Calculated properties

With RS-DDH, we obtain for monoclinic NbTlOBr4 (C2, No. 5) (at a pressure of 3 GPa) a theoretical smallest direct gap of 2.058 eV.

With rev-vdW-DF2, we obtain for B8 BeS a theoretical smallest direct gap of 3.537 eV.

With M06-SX, we obtain for tetragonal SnBe2SiP4 (I-4, No. 82) ((001) plane strained biaxially by +2%) a theoretical smallest direct gap of 1.927 eV.

With DFT-LDA, we obtain for rhombohedral Hf2Si3Ge5 (R3m, No. 160) (remark: doubtful: the gap is so narrow that the bands may be crossed or inverted) a theoretical smallest direct gap of 0.183 eV.

With evGW0@PBEsol, we obtain for monoclinic CdTlNaS2 (C2/m, No. 12) a theoretical smallest direct gap of 2.024 eV.

With DD-RSH-CAM, we obtain for HOF (P212121) (at 1 GPa) a theoretical smallest direct gap of 11.86 eV.

Calculations on rhombohedral HgMg4S2Se3 (R3m, No. 160) with DD-r²SCANH yield a theoretical smallest direct gap of 2.318 eV.

Calculations on monoclinic Sc2Te3 (C2/c, No. 15) (at a pressure of 2 GPa) with r²SCAN+rVV10 (remark: doubtful: the gap is so narrow that the bands may be crossed or inverted) yield a theoretical smallest direct gap of 0.510 eV.

Calculations on trigonal Zn5BeS6 (P3m1, No. 156) with mBJ yield a theoretical smallest direct gap of 3.971 eV.

Calculations on Hf2SnSe6 (P-3m1) (+0.5% biaxial strain in the (0001) plane) with r²SCAN+D3(BJ) yield a theoretical smallest direct gap of 1.414 eV.

With r2SCAN meta-GGA, we obtain for rutile GeO2 (-2.25% biaxial strain in (110), no Poisson relaxation) a theoretical smallest direct gap of 3.212 eV. In experiments on unstrained GeO2 (rutile, P42/mnm), the optical gap is 5.35 eV (direct-allowed transition).

With HSE06+D3(BJ), we obtain for InGa3Te2S2 (P3m1) (+1.12% shear strain between [1-100] and [11-20]) a theoretical smallest direct gap of 0.641 eV, an energy relative to the unstrained cell of 0.322 meV/atom and a shear stress of 0.358 GPa.

With HSE06 hybrid DFT, we obtain for rhombohedral Sc2Se3 (R-3c, No. 167) (in the unit cell of Sc2S3) a theoretical smallest direct gap of 1.754 eV. When unstrained Sc2Se3 (Fddd) is measured, the band gap is 2.13 eV.

Calculations on monoclinic ZrHf3S8 (P2/m, No. 10) with HSE06 hybrid DFT yield a theoretical smallest direct gap of 1.304 eV.

Calculations on Nb2MoO8 (P1) with DFT-LDA yield a theoretical smallest direct gap of 2.091 eV.

With HISS, we obtain for K3Ta2BiO9 (P-3m1) a theoretical smallest direct gap of 4.619 eV, a shear modulus (Hill average) of 127.8 GPa, a Young's modulus (Hill average) of 316.2 GPa, an elastic constant C11 of 362.3 GPa, an elastic constant C12 of 107.5 GPa and an elastic constant C13 of 131.1 GPa.

With HSE06 hybrid DFT, we obtain for trigonal CuInS2 (P3m1, No. 156) a theoretical smallest direct gap of 1.750 eV. When CuInS2 (chalcopyrite, I-42d) is measured, the band gap is 1.53 eV (single crystal, 300 K, spectroscopic ellipsometry).

With HSE06 hybrid DFT, we obtain for rhombohedral ZnHg3PbTe5 (R3m, No. 160) a theoretical smallest direct gap of 0.764 eV and a hole mass (harmonic mean over directions) of 0.270 m_e.

Calculations on monoclinic Ga2SeTe2 (Cc, No. 9) ((010) plane strained biaxially by -1%) with HSE06 hybrid DFT yield a theoretical smallest direct gap of 1.943 eV. When unstrained Ga2SeTe2 (defect zincblende with ordered vacancy planes, F-43m) is measured, the band gap is 1.22 eV (optical transmission and reflectance).

Calculations on rhombohedral InKCl3 (R3, No. 146) ((0001) plane strained biaxially by +0.5%) with HSEsol yield a theoretical smallest direct gap of 3.324 eV.

Calculations on orthorhombic CdCa2O3 (Immm, No. 71) with GW (G0W0 from r²SCAN) yield a theoretical smallest direct gap of 4.158 eV.

Calculations on cubic GeSi7 (P-43m, No. 215) ([111] axis strained uniaxially by +2.4%) with DFT-LDA yield a theoretical smallest direct gap of 0.201 eV.

Calculations on orthorhombic CaB2O4 (Cccm, No. 66) with r2SCAN meta-GGA yield a theoretical smallest direct gap of 6.109 eV.

With M08-SO, we obtain for orthorhombic Mg2AsN3 (Cmc21, No. 36) (in the unit cell of Mg2SbN3) a theoretical smallest direct gap of 5.616 eV.